Calculated properties

| Crystal | Symmetry | Case | Method | Remark | Result | experiment |
|---|---|---|---|---|---|---|
| Fr<sub>4</sub>AgBr<sub>3</sub> | Cmmm, No. 65 | - | HSE06 | - | volume per atom 54.6 Å³ per atom | - |
| Ag<sub>2</sub>HgSiSe<sub>2</sub>Te<sub>2</sub> | Fmm2, No. 42 | - | PBEsol | - | density of states within about 0.2 eV of the Fermi energy 0.060 states/eV per atom | - |
| Mg<sub>2</sub>ScSn | P4/mmm, No. 123 | - | r²SCAN | - | volume per atom 21.7 Å³ per atom | - |
| Ta<sub>2</sub>TiIr | Fm-3m, No. 225 | - | HSE12s | - | lowest zone-center optical phonon frequency (negative if imaginary) 152.2 cm^-1 | - |
| IrAgCu2 | P4/mmm | - | HISS | - | elastic stiffness constant C<sub>44</sub> 75.04 GPa | - |
| TaHfW<sub>3</sub> | I4mm, No. 107 | - | PBEsol | - | ρλ along the c-axis 11.81 10⁻¹⁶ Ω m²; Hill-averaged Poisson ratio 0.332; longitudinal acoustic velocity (polycrystalline average) 4.411 km/s; transverse sound velocity v<sub>t</sub> of the polycrystalline aggregate 2.211 km/s; Debye temperature Θ<sub>D</sub> from the average sound velocity 287.9 K | - |
| AgCu2Sn | P4mm | - | HSE06 | - | computed bandgap energy 0.00 eV | - |
| InAl<sub>3</sub>P<sub>4</sub> | Pm, No. 6 | - | PET-OMAD-S (machine-learned potential) | - | volume per atom 21.6 Å³ per atom | - |
| Ca<sub>2</sub>Al<sub>3</sub>SnGe<sub>4</sub> | Cm, No. 8 | - | r²SCAN | - | formation energy -0.37 eV per atom | - |
| scheelite-type BaMoO<sub>4</sub> | I4<sub>1</sub>/a, No. 88 | +1.5% biaxial strain parallel to (001) | vdW-DF3-opt1 | - | volume per atom 16.6 Å³ per atom | unstrained BaMoO4 (I41/a): volume 16.67 Å³/atom (298 K, diffraction) |
| ScTaP<sub>2</sub> | P4/mmm, No. 123 | - | HSE06 | - | lowest zone-center optical phonon frequency (negative if imaginary) 104.4 cm^-1 | - |
| YHfTaO<sub>6</sub> | P4<sub>2</sub>nm, No. 102 | - | PBEsol | - | directionally averaged hole effective mass (harmonic mean) 2.375 m_0; Voigt–Reuss–Hill shear modulus 88.94 GPa; Hill-averaged Young's modulus 232.9 GPa; elastic stiffness constant C<sub>11</sub> 254.1 GPa; elastic stiffness constant C<sub>12</sub> 181.6 GPa | - |
| Ta<sub>3</sub>FeRh<sub>2</sub> | P4/mmm, No. 123 | - | r²SCAN | - | lowest zone-center optical phonon frequency (negative if imaginary) 68.30 cm^-1 | - |
| double perovskite Ba2ScNbO6 | Fm-3m | - | HSE06+BSE | - | binding energy E<sub>b</sub> of the lowest-energy direct exciton 0.518 eV; n(589 nm) with excitonic effects 2.330 | - |
| Ti<sub>5</sub>Cu | Cmmm, No. 65 | cell parameters taken from V<sub>5</sub>Cu | HSE06 | without LO-TO splitting | highest Γ-point phonon frequency 357 cm^-1 | - |
| Ti<sub>2</sub>N | P-3m1, No. 164 | cell parameters taken from Hf<sub>2</sub>N | LDA | - | computed bandgap energy 0.00 eV | - |
| Sn<sub>8</sub>CSi | I-4, No. 82 | - | r²SCAN | - | volumetric mass density 5.695 g/cm³; mean distance to the closest neighbouring atom 2.415 angstrom; a 9.665 angstrom; c 6.180 angstrom; average of the 4 shortest interatomic distances from the C site 2.232 angstrom | - |
| AlN | Fm-3m | -3.6% biaxial strain in the (001) plane, other dimensions held | r²SCAN | - | mean distance to the closest neighbouring atom 1.946 angstrom; shortest N–X distance (X in the first shell) 1.946 angstrom; distance from N to its farthest first-shell neighbor 2.019 angstrom | - |
| CoNiP | P4/nmm | - | N12 | - | computed bandgap energy 0.00 eV | - |
| Nb<sub>4</sub>N<sub>2</sub>PAs | P-6m2, No. 187 | - | HSE06 | - | computed bandgap energy 0.00 eV | - |
| AlGaAsSb | Cc, No. 9 | - | LDA | doubtful | average electron effective mass 0.16 m_0 | - |
| K<sub>2</sub>Cd<sub>2</sub>OSe<sub>2</sub> | C2/m, No. 12 | - | HSE06 | - | a 13.16 angstrom; lattice parameter b 4.236 angstrom; c 7.612 angstrom; volumetric mass density 4.376 g/cm³; mean distance to the closest neighbouring atom 2.489 angstrom; angle β between the conventional lattice vectors a and c 121.4 degrees | - |
| chloromagnesite (MgCl<sub>2</sub>) | - | - | PBEsol+D3(BJ) | - | lowest zone-center optical phonon frequency (negative if imaginary) 162.2 cm^-1 | - |
| Rb<sub>2</sub>CsIrCl<sub>6</sub> | I4/m, No. 87 | - | SCAN0 | - | computed bandgap energy 4.89 eV | - |
| MgCdSTe | Pmm2, No. 25 | -3% biaxial strain parallel to (001) | r²SCAN | - | a 4.218 angstrom; lattice parameter b 4.244 angstrom; c 6.317 angstrom; volumetric mass density 4.352 g/cm³; mean distance to the closest neighbouring atom 2.568 angstrom; shortest Te–X distance (X in the first shell) 2.747 angstrom | - |
| NbVW | P-3m1, No. 164 | [0001], [1-100] shear strain component = +5.4% | HSE06 | without LO-TO splitting | highest Γ-point phonon frequency 282 cm^-1 | - |
| YAgTe2 | P212121 | - | HSE06 | - | computed smallest direct gap 1.309 eV | - |
| ZnAl<sub>3</sub> | Cmmm, No. 65 | - | MACE-MPA-0 (machine-learned potential) | - | formation energy 0.02 eV per atom | - |
| CdI2-type PdTe<sub>2</sub> | - | under uniaxial strain of +1% in the [11-20] direction | r²SCAN | - | average transverse strain -0.359 % | - |
| TaMo<sub>2</sub>Si<sub>6</sub> | C222, No. 21 | - | r²SCAN | - | density of states within about 0.2 eV of the Fermi energy 0.268 states/eV per atom | - |
| HfZr<sub>2</sub>MoN<sub>4</sub> | P-6m2, No. 187 | - | PBEsol | without LO-TO splitting | highest Γ-point phonon frequency 643 cm^-1 | - |
| BaCa<sub>3</sub>Al<sub>8</sub> | P3m1, No. 156 | - | HISS+SOC | - | computed bandgap energy 0.00 eV | - |